NbTa5S6 [P-31m] / LDA / volume per atom: 15 Å³ per atom
Hg3PClI2 [Pm] / SCAN+rVV10 / volume per atom: 31 Å³ per atom
Rb6OTe2 [Fm-3m] / r2SCAN / volume per atom: 38 Å³ per atom
ZnHgCa2S4 [R3m] / r2SCAN / volume per atom: 27 Å³ per atom
MoTa2B4 [Immm] / PBEsol / volume per atom: 10 Å³ per atom
GaAu [Pnma] / r2SCAN / volume per atom: 18 Å³ per atom [experiment: volume 17.14 Å³/atom (diffraction)]
Hf2C [Fd-3m] / PET-OMAD-S (machine-learned potential) / volume per atom: 16 Å³ per atom
V3NbRu2 [P4/mmm] / r2SCAN / volume per atom: 14 Å³ per atom